DFT results

According to PBEsol, trigonal GaB₂P₃ (No. 156) (under 16 GPa) has a lowest optical phonon frequency at Γ (imaginary shown as negative) of 86.61 1/cm.
At the r2SCAN+rVV10 level, monoclinic Bi₂STeSe (No. 10) shows an enthalpy of formation of -0.4 eV per atom.
According to PET-MAD-S 1.6 (machine-learned potential), Ta2Pb (I4/mmm) (remark: without LO-TO splitting) has a highest Γ-point phonon frequency of 145 1/cm.
At the HSE06 level, trigonal Si₁₁C (No. 156) shows a mean atomic volume of 18 Å³ per atom.
According to PBEsol, MgCd3Hg2S6 (P3m1) has a lowest optical phonon frequency at Γ (imaginary shown as negative) of 21.70 1/cm.
At the r2SCAN level, wurtzite ZnO (No. 186) shows a mean atomic volume of 12 Å³ per atom. In the lab, it shows a volume of 11.80 Å³/atom (diffraction).
According to SCAN, tetragonal MgPd₅As (No. 123) has a density of states N(E) averaged over approximately EF ± 0.2 eV of 0.352 states/eV per atom.
At the MACE-MPA-0 (machine-learned potential) level, tetragonal MgY₂Ag (No. 123) shows an enthalpy of formation of -0.2 eV per atom.
At the HSE06 level, L12 TiIr₃ (No. 221) shows a mean atomic volume of 14 Å³ per atom. In experiments on it, the volume is 14.36 Å³/atom (diffraction).
According to vdW-DF3-opt2, orthorhombic ScNbO₄ (No. 36) (+2.4% biaxial strain in (001), no Poisson relaxation) has a theoretical energy gap of 3.0 eV. When unstrained ScNbO4 (monoclinic wolframite-type, P2/c) is measured, the band gap is 4.8 eV (powder, UV-vis diffuse reflectance).
At the HSE06 level, tetragonal TiPtAu (No. 129) shows a density of states N(E) averaged over approximately EF ± 0.2 eV of 0.277 states/eV per atom.
According to r2SCAN, tetragonal Ti₃Co₂Cu (No. 123) (+3% biaxial strain in (001), no Poisson relaxation) (remark: doubtful) has a lowest optical phonon frequency at Γ (imaginary shown as negative) of 106.6 1/cm.
At the r2SCAN level, cubic NbRhCu₄ (No. 216) (under 9 GPa) shows a density of states N(E) averaged over approximately EF ± 0.2 eV of 0.286 states/eV per atom.
At the PBEsol level, hexagonal MgHf₂C (No. 194) shows a bulk modulus B of 103 GPa.
At the r2SCAN level, Ga2PSb (R3m) (on the lattice of In2PSb) (remark: without LO-TO splitting) shows a highest Γ-point phonon frequency of 281 1/cm.
At the r2SCAN level, orthorhombic Li₂PtS₂ (No. 36) shows a mean atomic volume of 17 Å³ per atom.
At the PBEsol+D3(BJ) level, In3Al2P3As2 (Imm2) shows a mean atomic volume of 24 Å³ per atom.
At the r2SCAN level, monoclinic Cd₂Hg₂SeS₂Te (No. 6) (uniaxial strain ∥ [010]: -2%) shows a mean atomic volume of 29 Å³ per atom.
At the r2SCAN level, trigonal PbAg₂Se₂ (No. 164) (remark: doubtful) shows a hole conductivity effective mass (directional harmonic mean) of 0.773 m_e.
At the optB88-vdW level, PdAg (P-6m2) shows an in-plane ρλ product of 7.950 10⁻¹⁶ Ω m², an out-of-plane (c-axis) ρλ product of 13.13 10⁻¹⁶ Ω m² and an energy per atom referenced to the CuPt-type structure of 10.48 meV/atom.
At the MACE-MPA-0 (machine-learned potential) level, hexagonal ZrVP (No. 189) shows an enthalpy of formation of -1.1 eV per atom.
According to PET-OMat-S (machine-learned potential), Ti6CN5 (P-3m1) has a mean atomic volume of 10 Å³ per atom.
At the HSE06 level, tetragonal LuAs₂O₄Cl (No. 123) shows a theoretical energy gap of 1.4 eV.
According to PET-OMat-S (machine-learned potential), monoclinic Ag₃NbS₂Te₂ (No. 5) (remark: without LO-TO splitting) has a highest Γ-point phonon frequency of 385 1/cm.